First-principles data

- tetragonal In2Ca4N in I41/amd, tetragonal: DFT (PBE) density ρ 3.79 g/cm³, energy relative to competing phases -29 meV per atom, cohesive energy (E_coh) 3.16 eV atom⁻¹, electronic density of states at the Fermi level N(E_F) 0.32 per eV per atom; vs measured: In2Ca4N (tetragonal): density = 3.82 g/cm³ (X-ray density from lattice parameters)
- tetragonal VO2 in P4/nmm, tetragonal, bands: r2scan: r2SCAN meta-GGA energy width of the frontier d-orbital band 2.13 eV, dominant hopping parameter t for the frontier d bands 0.217 eV, electronic dimensionality from the connectivity of the dominant hopping integrals 2, energy spread of the frontier d-orbital levels 0.00 eV
- triclinic FeO3H2 in P1, triclinic: r2SCAN+U calculated band gap E_g 0.76 eV
- Fr2TlBr5 in P4/mmm: r2SCAN+rVV10 density ρ 5.24 g/cm³, energy relative to competing phases 26 meV per atom
- orthorhombic MnCuNaS2 in Fdd2, orthorhombic: r2SCAN meta-GGA maximum local magnetic moment 4.02 Bohr magnetons, magnetization 0.00 T, min(E_non-FM) − E_FM -127.3 meV per magnetic atom
- tetragonal Ta2TiO6 in P42/mnm, tetragonal: r2SCAN meta-GGA magnetization M 0.00 μB per atom
- cubic CrRb3F6 in Fm-3m, cubic: r2SCAN+U+rVV10 (remark: the magnetic order is undecided) magnetization M 0.30 μB per atom
- Ag2CoCrO4 in P-3m1: r2SCAN meta-GGA atomic volume 11.3 Å3/atom
- orthorhombic TiBeO3 in Fddd, orthorhombic: r2SCAN meta-GGA magnetization M 0.00 μB per atom
- Gd3SnC in Pm-3m: r2SCAN meta-GGA atomic volume 24.2 Å3/atom
- monoclinic LiFe2O5B in P2/m, monoclinic: r2SCAN+U calculated band gap E_g 1.43 eV
- orthorhombic PtYSi in Pnma, orthorhombic: DFT (PBE) ΔE_f -1.21 eV atom⁻¹
- tetragonal PaP2 in P4/nmm, tetragonal: r2SCAN meta-GGA shear modulus μ 67 GPa, Young's modulus 172 GPa
- hexagonal ScHCl2 in P63/mmc, hexagonal: r2SCAN meta-GGA atomic volume 17.6 Å3/atom
- monoclinic SCl7Br in Cm, monoclinic: r2SCAN+D4 density ρ 2.30 g/cm³, energy relative to competing phases 50 meV per atom
- Eu2ScSbO6 in C2/m: r2SCAN meta-GGA shear modulus μ 76 GPa, Young's modulus 198 GPa
- tetragonal BiF3 in I-4, tetragonal: r2SCAN meta-GGA atomic volume 13.7 Å3/atom; vs measured: BiF3 (Fm-3m): volume = 12.09 Å³/atom (295 K, diffraction)
- cubic Ni2SrF6 in Fm-3m, cubic: r2SCAN linear response magnon bandwidth from linear-response theory 127 meV, paramagnetic Curie temperature θ_p from linear-response theory -465 K, spin-wave speed c from linear-response exchange parameters 43.9 km/s
- Ta3Mo2N2 in I4/mmm: r2SCAN meta-GGA density ρ 13.81 g/cm³, energy relative to competing phases 88 meV per atom, cohesive energy (E_coh) 7.15 eV atom⁻¹, electronic density of states at the Fermi level N(E_F) 0.40 per eV per atom
- monoclinic ScLiPN3 in Cc, monoclinic: HSE06 hybrid DFT ΔE_f -1.18 eV atom⁻¹
- hexagonal Co3TmB2 in P6/mmm, hexagonal: DFT (PBE) (remark: 4f moments left out) magnetization M 0.00 μB per atom
- orthorhombic FeMoScB2 in Cmmm, orthorhombic: r2SCAN meta-GGA atomic volume 11.2 Å3/atom
- cubic KSi in P-43n, cubic: r2SCAN meta-GGA density ρ 1.78 g/cm³, energy relative to competing phases -124 meV per atom, cohesive energy (E_coh) 2.90 eV atom⁻¹
- hexagonal NbTa2B6 in P6/mmm, hexagonal: r2SCAN meta-GGA density ρ 10.48 g/cm³, energy relative to competing phases 42 meV per atom, cohesive energy (E_coh) 7.32 eV atom⁻¹, electronic density of states at the Fermi level N(E_F) 0.34 per eV per atom